[GGA-PBEsol] ZnSiN2 (zinc silicon nitride) in I-42d: atomic volume = 10.2 A^3/atom
[r²SCAN] In2Rh in P4/mmm: atomic volume = 21.2 A^3/atom
[GGA-PBEsol] AlPt in P4/nmm: atomic volume = 14.6 A^3/atom
[r²SCAN] χ-Co3W: atomic volume = 11.4 A^3/atom [observed: volume 11.69 Å³/atom (diffraction)]